r2SCAN meta-GGA predicts that the (101) surface of CaCuN (P42/mmc) has a work function of 2.40 eV.
r2SCAN+rVV10 gives the (121) surface of YCu2 (Imma) a work function of 3.54 eV.
DFT (PBE) predicts that lanthanum metal(21-30) surface (P6/mmm) has a work function of 3.03 eV. Experiment gives La (P63/mmc) a work function of 3.5 eV (photoelectric measurement).
r2SCAN meta-GGA predicts that cerium nickel borocarbide(1 1 2) surface (I4/mmm) has a work function of 3.57 eV.
r2SCAN meta-GGA predicts that B2 iron monosilicide(1 1 0) surface (non-spin-polarized) has a work function of 4.97 eV.
r2SCAN meta-GGA gives the (210) surface of PtBe (Pm-3m) a work function of 4.89 eV.
r2SCAN+rVV10 gives intermetallic RbLaPt4(0001) surface (P-3m1) a work function of 2.30 eV.
DFT (PBE) predicts that ordered Ba0.5Ca0.5Sn(0 0 1) surface (Pmmn) has a work function of 1.74 eV.